r2SCAN+U run on LiCdCoF6 (C2/c) finished: volume = 11.9 A^3/atom
r2SCAN, harmonic run on ZnKAs (P-6m2), element: K finished: r2SCAN rms vibrational amplitude of K per Cartesian direction at 298 K = 0.140 Å
r2SCAN run on AuTlF₆ (R-3m) finished: volume = 16.0 A^3/atom [measured: AuTlF6 (P41212): volume = 14.27 Å³/atom (diffraction)]
r2SCAN run on CoY₃Ge₇ (Amm2) finished: ΔH_f = -0.56 eV per atom
r2SCAN+D4 run on C₆O₂N₄S₂ (P-1) finished: volume = 13.7 A^3/atom
r2SCAN+U run on FeVO₅P (C2/c) finished: maximum on-site magnetic moment = 3.51 μ_B
r2SCAN+rVV10 run on RhNaI₄ (P2/c) finished: D_calc = 5.29 g/cm^3, energy above the convex hull of competing phases = 116 meV per atom, cohesive energy (E_coh) = 2.74 eV per atom
PBE run on BaLiP (P-6m2) finished: ΔH_f = -0.92 eV per atom
r2SCAN+U run on FeGeOsO₆ (P312) finished: ΔH_f = -1.52 eV per atom
r2SCAN+rVV10 run on Zn(HSeO3)2·2H2O (P21/c) finished: D_calc = 3.43 g/cm^3, energy above the convex hull of competing phases = 26 meV per atom, cohesive energy (E_coh) = 3.63 eV per atom [measured: density = 3.271 g/cm³ (calculated from lattice parameters, X-ray)]
r2SCAN run on PdKCsAs₂ (Cmcm) finished: volume = 30.4 A^3/atom
r2SCAN run on silver metaborate (I-42d) finished: ΔH_f = -1.55 eV per atom